Computed values

## Sn3Ge2Si7 in P3m1, C substituting for Si (site 7 of 7), 1 in 21
HISS results
calculated largest energy gap near the Fermi level: 0.919 eV
calculated energy gap between occupied and unoccupied states: 0.919 eV

## Al₂GaIn₄N₇ in Cm
HSE results
calculated largest energy gap near the Fermi level: 1.682 eV
calculated energy gap between occupied and unoccupied states: 1.682 eV

## ScAcO₃ in Imma
HSE results
calculated largest energy gap near the Fermi level: 5.719 eV
calculated energy gap between occupied and unoccupied states: 5.719 eV

## CdMgS₂ in Pmc2₁, neutral cadmium self-interstitial, 32-atom cell
r²SCAN results
calculated largest energy gap near the Fermi level: 1.372 eV
calculated energy gap between occupied and unoccupied states: 1.372 eV

## BaH₂Cu₃V₂O₁₀ in C2/m, neutral antisite vanadium on the copper sublattice (2-fold site), 36-atom cell
TPSSh results
remark: not the ground state; doubtful: the run may have ended in a false, metastable or unconverged electronic or spin state
calculated largest energy gap near the Fermi level: 0.733 eV
calculated energy gap between occupied and unoccupied states: 0.341 eV
cell spin magnetic moment: 4 μB
largest atomic spin magnetic moment: 0.712 μB

## Al₃Ga₂In₂Sb₇ in P1, substitutional arsenic impurity at the antimony site (site 3 of 7), 1 in 14
r²SCAN results
calculated largest energy gap near the Fermi level: 0.715 eV
calculated energy gap between occupied and unoccupied states: 0.715 eV

## Zr3GeO8 in I-42m, neutral Li interstitial, 24-atom cell
M06-SX results
calculated largest energy gap near the Fermi level: 5.400 eV
calculated energy gap between occupied and unoccupied states: 0.458 eV
cell spin magnetic moment: 1 μB
largest atomic spin magnetic moment: 0.261 μB

## ZnSiO₃ in Ibam, substitutional cobalt impurity at the silicon site, 1 in 8
DSH results
remark: doubtful
calculated largest energy gap near the Fermi level: 5.782 eV

## tetragonal SrTiO3 in I4/mcm, Pb substituting for Sr, 1 in 8
optB86b-vdW results
calculated largest energy gap near the Fermi level: 1.902 eV
calculated energy gap between occupied and unoccupied states: 1.902 eV
measured: undoped SrTiO3 (I4/mcm): band gap = 3.2 eV (single crystal, 4.2 K, spectroscopic ellipsometry)

## CrI3 in P-31m, neutral Cr vacancy, 24-atom cell
optB88-vdW results
calculated largest energy gap near the Fermi level: 0.559 eV
calculated energy gap between occupied and unoccupied states: 0.000 eV
measured: undoped CrI3 (phase not stated): band gap = 1.2 eV (bulk, approximate)

## PtSnO₄ in P2/m
HSE results
calculated largest energy gap near the Fermi level: 1.779 eV
calculated energy gap between occupied and unoccupied states: 1.779 eV

## CdZnSSe in R3m
HSE results
calculated largest energy gap near the Fermi level: 1.554 eV
calculated energy gap between occupied and unoccupied states: 1.554 eV
measured: Cd0.5Zn0.5S0.5Se0.5 (wurtzite, P63mc): band gap = 2.45 eV (film, 300 K, optical transmission)

## ZrAgScSe₄ in Imma, substitutional tellurium impurity at the selenium site (next to 1 Ag, 2 Sc and 1 Zr), 1 in 32
HSE12 results
calculated largest energy gap near the Fermi level: 1.264 eV
calculated energy gap between occupied and unoccupied states: 1.264 eV

## 4H-ZnS, substitutional rhenium impurity at the zinc site (site 2 of 2), 1 in 16
GGA-PBEsol results
calculated largest energy gap near the Fermi level: 1.158 eV
calculated energy gap between occupied and unoccupied states: 0.000 eV
measured: undoped ZnS (4H, P63mc): band gap = 3.85 eV

## baddeleyite-type TiO₂ in P2₁/c
DSH results
calculated largest energy gap near the Fermi level: 4.550 eV
calculated energy gap between occupied and unoccupied states: 4.550 eV
measured: TiO2 (phase not stated): band gap = 3.03 eV (0 K)

## Cu₂AgPS₄ in Pmn2₁
HSE results
calculated largest energy gap near the Fermi level: 2.478 eV
calculated energy gap between occupied and unoccupied states: 2.478 eV

## Ga4Al4Te3Se5 in P3m1, As substituting for Te (site 1 of 3), 1 in 9
HISS results
remark: doubtful: the run may have ended in a false, metastable or unconverged electronic or spin state
calculated largest energy gap near the Fermi level: 1.221 eV
calculated energy gap between occupied and unoccupied states: 0.000 eV
cell spin magnetic moment: 0.278 μB
largest atomic spin magnetic moment: 0.046 μB

## AsS2 in P21, Te substituting for S (site 6 of 8), 6.25% Te
LC-ωPBE results
calculated largest energy gap near the Fermi level: 6.495 eV
calculated energy gap between occupied and unoccupied states: 6.495 eV

## GeSi5 in P63mc, neutral Si-on-Ge antisite, 48-atom cell
B3PW91 results
calculated largest energy gap near the Fermi level: 1.459 eV
calculated energy gap between occupied and unoccupied states: 1.459 eV

## Y₂SrF₈ in P4/mmm, substitutional sulfur impurity at the fluorine site, 1 in 24
HSE results
calculated largest energy gap near the Fermi level: 3.564 eV
calculated energy gap between occupied and unoccupied states: 2.476 eV
cell spin magnetic moment: 1 μB
largest atomic spin magnetic moment: 0.779 μB

## Ga₂AgLiSe₄ in I4̄
HSE results
calculated largest energy gap near the Fermi level: 2.330 eV
calculated energy gap between occupied and unoccupied states: 2.330 eV
measured: Li0.5Ag0.5GaSe2 (alloy, I-42d): band gap = 2.2 eV

## KFrCl₂ in R3̄m, substitutional rubidium impurity at the potassium site, 1 in 7
DD-RSH-CAM results
calculated largest energy gap near the Fermi level: 8.211 eV
calculated energy gap between occupied and unoccupied states: 8.211 eV

## NaAsS₂ in Cc, substitutional chlorine impurity at the sulfur site (4-fold site), 1 in 16
HSE results
remark: doubtful
calculated largest energy gap near the Fermi level: 1.037 eV
measured: undoped NaAsS2 (P21/c): band gap = 2.23 eV

## ZnAg₂Cl₄ in I4̄, substitutional gold impurity at the zinc site, 1 in 5
r²SCAN results
calculated largest energy gap near the Fermi level: 2.252 eV
calculated energy gap between occupied and unoccupied states: 0.179 eV

## CdSc₂Se₄ in I4₁/amd
HSE results
calculated largest energy gap near the Fermi level: 1.373 eV
calculated energy gap between occupied and unoccupied states: 1.373 eV

## β-CuB₄O₇, substitutional aluminum impurity at the boron site (site 2 of 2), 1 in 16
r²SCAN results
calculated largest energy gap near the Fermi level: 4.217 eV
calculated energy gap between occupied and unoccupied states: 1.365 eV

## MgYGaS4 in Imma, neutral S vacancy (next to 1 Ga, 1 Mg and 2 Y), 28-atom cell
GGA-PBEsol results
calculated largest energy gap near the Fermi level: 0.245 eV
calculated energy gap between occupied and unoccupied states: 0.245 eV

## HPbOI in C2/m, neutral interstitial fluorine atom, 32-atom cell
optB88-vdW results
remark: doubtful: the cell, or its vacuum, may be too small for this result
calculated largest energy gap near the Fermi level: 1.133 eV

## AlIn₂Sc₃N₆ in Amm2, substitutional lead impurity at the indium site (site 2 of 2), 25% Pb
HSE results
remark: doubtful: the cell isn't fully relaxed
calculated largest energy gap near the Fermi level: 1.375 eV
calculated energy gap between occupied and unoccupied states: 0.000 eV
cell spin magnetic moment: 0.500 μB
largest atomic spin magnetic moment: 0.058 μB

## Fe₂MgP₂O₈ in P1, neutral magnesium self-interstitial, 26-atom cell
HSE results
remark: doubtful
calculated largest energy gap near the Fermi level: 1.821 eV

## Pb₂InI₅ in Fmmm
HSE results
calculated largest energy gap near the Fermi level: 2.467 eV
calculated energy gap between occupied and unoccupied states: 2.467 eV

## In3AlAs3Sb in Pm, neutral As-on-Al antisite, 32-atom cell
evGW@r2SCAN results
calculated largest energy gap near the Fermi level: 0.718 eV
calculated energy gap between occupied and unoccupied states: 0.718 eV